First-principles data

Q: What does PET-MAD-S 1.6 (machine-learned potential) give for Ti5Pt (space group Cmmm)?
A: The cell volume per atom is 16.6 Å³/atom.

Task: estimate the r2SCAN meta-GGA result for Pb2CdSnSe4 (space group Cmmm).
Answer: heat of formation -0.57 eV per atom

Task: estimate the HSE06 hybrid DFT result for Ni3Cu2 (space group R-3m).
Answer: electronic DOS in a window of about ±0.2 eV centered on the Fermi energy 0.263 states/eV per atom, spin polarisation near the Fermi level -18.19 % and maximum spin magnetic moment on a single atom 1.030 μ_B

Task: estimate the r2SCAN meta-GGA result for AlB2-type TaB2 (space group P6/mmm) (+2.4% uniaxial strain along [11-20]).
Answer: cell volume per atom 9.2 Å³/atom
As measured, unstrained TaB2 (P6/mmm) has a volume of 8.93 Å³/atom (diffraction).

Task: estimate the rev-vdW-DF2 result for MnTe3 (space group P2_1/m).
Answer: heat of formation -0.03 eV per atom

Task: estimate the HISS result for 413 MAX phase Ti4AlN3.
Answer: cell volume per atom 11.0 Å³/atom
Experiment gives it a volume of 11.33 Å³/atom (diffraction).

Q: What does HISS give for FeBr3 (space group R-3) (at 2 GPa)?
A: The calculated minimum direct energy gap is 2.996 eV and the maximum spin magnetic moment on a single atom is 4.134 μ_B.
In the lab, FeBr3 (R-3) at ambient pressure shows an ordered moment of 4.9 μB (single crystal, for Fe, 4.8 K, single-crystal neutron diffraction).

Q: What does MS2 give for D03 Fe3Ge (uniaxial strain ε = +0.5% along [111])?
A: The electronic DOS in a window of about ±0.2 eV centered on the Fermi energy is 0.856 states/eV per atom, the ⟨v_F⟩ is 3.222 10⁵ m/s, the spin polarisation near the Fermi level is -30.18 %, the maximum spin magnetic moment on a single atom is 2.413 μ_B, the elastic strain energy is 0.651 meV/atom and the σ (uniaxial, tension positive) is 0.602 GPa.
When unstrained Fe3Ge (Pm-3m) is measured, the ordered moment is 2.2 μB (for Fe, by magnetisation measurements).